DFT results

1. vacancy-ordered double perovskite Rb<sub>2</sub>WCl<sub>6</sub> (Fm-3m), under biaxial strain of -3% in the (111) plane, other dimensions fixed: revPBE DOS near E<sub>F</sub> (about ±0.2 eV) 1.382 states/eV per atom
2. HfNbCN (R3m), uniaxial [0001] strain of -1.5%: r²SCAN DOS near E<sub>F</sub> (about ±0.2 eV) 0.324 states/eV per atom, mean carrier speed at the Fermi energy 6.778 10⁵ m/s
3. RuNiSi<sub>4</sub> (R-3m): PBE DOS near E<sub>F</sub> (about ±0.2 eV) 0.348 states/eV per atom
4. SnSi7 (R3), on the lattice of GeSi7: PBE DOS near E<sub>F</sub> (about ±0.2 eV) 0.131 states/eV per atom
5. B2 NiMn (Pm-3m): PBE DOS near E<sub>F</sub> (about ±0.2 eV) 0.760 states/eV per atom, mean carrier speed at the Fermi energy 3.256 10⁵ m/s, electron spin polarization in an energy window around E<sub>F</sub> -63.24 %, maximum spin magnetic moment on a single atom 3.520 μ_B
6. HfZrTi2N4 (Cmmm): PW91 DOS near E<sub>F</sub> (about ±0.2 eV) 0.436 states/eV per atom
7. MgHfZr<sub>2</sub> (Pmm2), at 8 GPa: PBEsol DOS near E<sub>F</sub> (about ±0.2 eV) 1.037 states/eV per atom, mean carrier speed at the Fermi energy 2.239 10⁵ m/s
8. Rh<sub>2</sub>InGe<sub>3</sub> (Fmm2): PBE DOS near E<sub>F</sub> (about ±0.2 eV) 0.455 states/eV per atom
9. Ta2Nb4C3 (P-3m1): PBEsol (remark: doubtful) DOS near E<sub>F</sub> (about ±0.2 eV) 0.343 states/eV per atom
10. HFeSe<sub>2</sub> (Pnnm), under biaxial strain of +1.5% in the (100) plane: PBEsol DOS near E<sub>F</sub> (about ±0.2 eV) 0.455 states/eV per atom, electron spin polarization in an energy window around E<sub>F</sub> 9.54 %, maximum spin magnetic moment on a single atom 0.689 μ_B
11. Nb<sub>3</sub>WMo<sub>3</sub> (R3m), under biaxial strain of +3% in the (0001) plane, other dimensions fixed: LDA DOS near E<sub>F</sub> (about ±0.2 eV) 0.855 states/eV per atom
12. AgIn<sub>2</sub>Sn<sub>2</sub> (I4mm): PBE+D3(BJ) DOS near E<sub>F</sub> (about ±0.2 eV) 0.454 states/eV per atom
13. NbMnN (I41md): WC DOS near E<sub>F</sub> (about ±0.2 eV) 0.576 states/eV per atom, maximum spin magnetic moment on a single atom 2.211 μ_B
14. TiTaRu<sub>2</sub> (Pmma): PBE DOS near E<sub>F</sub> (about ±0.2 eV) 0.687 states/eV per atom
15. titanium mononitride (P6<sub>3</sub>/mmc): SCAN DOS near E<sub>F</sub> (about ±0.2 eV) 0.349 states/eV per atom
16. L10 NiFe (P4/mmm): r²SCAN DOS near E<sub>F</sub> (about ±0.2 eV) 0.594 states/eV per atom, mean carrier speed at the Fermi energy 5.312 10⁵ m/s, electron spin polarization in an energy window around E<sub>F</sub> -56.61 %, maximum spin magnetic moment on a single atom 2.911 μ_B; vs experimental value: NiFe (alloy, Fm-3m): ordered moment = 2.6 μB (for Fe, neutron diffuse scattering)
17. WMoCuAl<sub>5</sub> (P4/mmm): PW91 DOS near E<sub>F</sub> (about ±0.2 eV) 0.117 states/eV per atom
18. Pt<sub>4</sub>GeSi<sub>3</sub> (Pm): r²SCAN DOS near E<sub>F</sub> (about ±0.2 eV) 0.213 states/eV per atom
19. CuInF<sub>2</sub>Cl<sub>2</sub> (P4mm): LDA DOS near E<sub>F</sub> (about ±0.2 eV) 0.213 states/eV per atom
20. manganese monosulfide (Fm-3m): PBEsol (remark: not the ground state) DOS near E<sub>F</sub> (about ±0.2 eV) 0.621 states/eV per atom, mean carrier speed at the Fermi energy 5.740 10⁵ m/s, electron spin polarization in an energy window around E<sub>F</sub> -20.69 %, maximum spin magnetic moment on a single atom 3.831 μ_B; vs experimental value: ordered moment = 4.54 μB (for Mn, at 4.2 K, by neutron diffraction)
21. Si2CGe (R3m): PBEsol DOS near E<sub>F</sub> (about ±0.2 eV) 0.219 states/eV per atom
22. Ti<sub>2</sub>Zr<sub>3</sub>N<sub>5</sub> (R-3m): PBE DOS near E<sub>F</sub> (about ±0.2 eV) 0.384 states/eV per atom
23. Li2PdSb (F-43m): PBEsol DOS near E<sub>F</sub> (about ±0.2 eV) 0.308 states/eV per atom, mean carrier speed at the Fermi energy 8.187 10⁵ m/s, direction-averaged ω<sub>p</sub> 6.039 eV, direction-averaged resistivity scaling figure of merit (ρ<sub>0λ</sub>) 11.47 10⁻¹⁶ Ω m²
24. NiCu2Al (F-43m), at 6 GPa: PBE DOS near E<sub>F</sub> (about ±0.2 eV) 0.387 states/eV per atom, mean carrier speed at the Fermi energy 8.247 10⁵ m/s
25. VNb3N4 (R-3m), at 16 GPa: PBE DOS near E<sub>F</sub> (about ±0.2 eV) 0.578 states/eV per atom
26. AuTlCl4 (C2/m): PBE+D3(BJ) (remark: doubtful) DOS near E<sub>F</sub> (about ±0.2 eV) 0.186 states/eV per atom
27. TaMoS<sub>4</sub> (P-6m2), under biaxial strain of -1% in the (0001) plane: PBE+D3(BJ) DOS near E<sub>F</sub> (about ±0.2 eV) 0.386 states/eV per atom, total energy per atom referenced to zero strain 3.452 meV atom⁻¹, ⟨σ<sub>∥</sub>⟩ (tension positive) -2.829 GPa
28. NbMoS<sub>4</sub> (P-6m2), +1% [11-20] uniaxial strain, lateral dimensions fixed: PBE+D3(BJ) DOS near E<sub>F</sub> (about ±0.2 eV) 0.433 states/eV per atom, total energy per atom referenced to zero strain 0.938 meV atom⁻¹, σ<sub>uniaxial</sub> (tensile > 0) 1.958 GPa
29. SnGe<sub>3</sub> (P6<sub>3</sub>mc), uniaxial [0001] strain of +3%: SCAN DOS near E<sub>F</sub> (about ±0.2 eV) 0.064 states/eV per atom
30. Th2Ge (I4/mcm): optB88-vdW DOS near E<sub>F</sub> (about ±0.2 eV) 0.719 states/eV per atom
31. SbAlPAs (R3m): r²SCAN DOS near E<sub>F</sub> (about ±0.2 eV) 0.351 states/eV per atom
32. Y<sub>2</sub>SbTe<sub>2</sub>S (P-3m1): LDA DOS near E<sub>F</sub> (about ±0.2 eV) 0.561 states/eV per atom